DFT results

C18H12Br4 (space group No. 2), at 6 GPa
functional: HSE06+D3(BJ)
theoretical min. direct gap: 1.776 eV

AlH3 (aluminum trihydride) (space group No. 167)
functional: HSE06@PBE
theoretical min. direct gap: 3.809 eV
expt.: optical gap = 3.72 eV (powder, UV-vis diffuse reflectance absorption edge)

La3CuZrS7 (space group No. 173), +2.4% biaxial strain in the (10-10) plane, other dimensions held
functional: HISS
theoretical min. direct gap: 3.335 eV
hole effective mass (harmonic mean over directions): 1.303 m₀

GaNbO4 (gallium orthoniobate) (space group No. 12), +4.5% biaxial strain in the (001) plane
functional: vdW-DF-C09
theoretical min. direct gap: 3.442 eV

B4 magnesium selenide, -2.25% uniaxial strain along [1-100]
functional: PBEsol
theoretical min. direct gap: 2.548 eV
expt.: unstrained MgSe (zincblende, F-43m): band gap = 4.0 eV

ordered Cd0.8Zn0.2S (space group No. 160)
functional: r²SCAN
theoretical min. direct gap: 1.608 eV

M-type LuTaO4 (space group C2/c)
functional: HSE06
theoretical min. direct gap: 5.824 eV
hole effective mass (harmonic mean over directions): 1.729 m₀

MgY2HfO6 (space group R3)
functional: DD-r2SCANH
theoretical min. direct gap: 7.497 eV
median optical transition energy: 11.93 eV

C10H20N6NiO8S2 (space group No. 2), at 2 GPa
functional: MS-B86bl
theoretical min. direct gap: 1.872 eV

hexagonal SrNiO3 (space group P63/mmc)
functional: HISS
theoretical min. direct gap: 3.946 eV

RbYIn2Br6 (space group R3), -1.6% biaxial strain in the (10-10) plane
functional: revPBE0
theoretical min. direct gap: 5.010 eV

C2H12Tl2N2 (space group No. 14)
functional: HSE06+D3(BJ)
theoretical min. direct gap: 4.655 eV

CSe2 (space group P42/mnm), at 2 GPa
functional: SOGGA
theoretical min. direct gap: 1.796 eV

InGa3P3As (space group No. 160)
functional: HSE06
theoretical min. direct gap: 1.195 eV

SiSe2 (silicon(IV) selenide) (space group No. 72), +1.5% uniaxial strain along [100], other dimensions held
functional: SCAN0
theoretical min. direct gap: 4.039 eV

ferroelectric orthorhombic hafnium(IV) oxide, -0.75% uniaxial strain along [001]
functional: r²SCAN
theoretical min. direct gap: 5.186 eV
expt.: unstrained HfO2 (phase not stated): smallest direct gap = 5.9 eV

C2F6Se (space group No. 11), at 3 GPa
functional: GW (G₀W₀@r2SCAN)
theoretical min. direct gap: 6.246 eV

cinnabar-type mercury(II) selenide (space group No. 154), +2.4% shear strain between [11-20] and [1-100]
functional: evGW@r2SCAN
theoretical min. direct gap: 1.739 eV
median optical transition energy: 4.516 eV
expt.: unstrained HgSe (F-43m): band gap = 0.0 eV (zero-gap material)

PbO2 (plumbic oxide) (space group No. 62), +1.5% biaxial strain in the (010) plane
functional: HSE06
remark: doubtful
theoretical min. direct gap: 0.663 eV

Na3InCl6 (space group No. 146), at 4 GPa
functional: LDA
theoretical min. direct gap: 3.726 eV

SrHfPb2O6 (space group No. 216)
functional: r²SCAN
theoretical min. direct gap: 3.134 eV

CO2 (carbon dioxide) (space group No. 62)
functional: LDA
theoretical min. direct gap: 6.458 eV

La2YBiO4Te2 (space group No. 38), -3% uniaxial strain along [010]
functional: r²SCAN
theoretical min. direct gap: 1.643 eV

ordered Ba0.5Sr0.5Cl2 (space group No. 123), +2.4% biaxial strain in the (110) plane, other dimensions held
functional: HSE06
theoretical min. direct gap: 6.386 eV
hole effective mass (harmonic mean over directions): 1.138 m₀
strain energy: 8.200 meV per atom
average in-plane stress (tensile positive): 1.733 GPa

LiClF (space group I4/mmm)
functional: PBEsol
theoretical min. direct gap: 1.482 eV

InGa3P4 (space group P3m1), -3% biaxial strain in the (10-10) plane, other dimensions held
functional: rev-vdW-DF2
theoretical min. direct gap: 0.682 eV

AlGa3Te3Se (space group No. 8), -0.5% biaxial strain in the (001) plane
functional: rev-vdW-DF2
theoretical min. direct gap: 0.658 eV

ordered Ge1.5Si1.5N4 (space group No. 146)
functional: LC-ωPBE
theoretical min. direct gap: 10.72 eV

XeC2O4F2 (space group No. 12)
functional: rVV10
theoretical min. direct gap: 3.160 eV

HgMg4Se2Te3 (space group No. 160)
functional: PBE0
theoretical min. direct gap: 2.216 eV

ScHI2 (space group No. 160), +3% shear strain between [1-100] and [0001]
functional: LDA
theoretical min. direct gap: 2.321 eV

LaCuOTe (lanthanum copper oxytelluride) (space group No. 129)
functional: SCAN+rVV10
theoretical min. direct gap: 1.433 eV
expt.: band gap = 2.3 eV (ZrCuSiAs type, direct)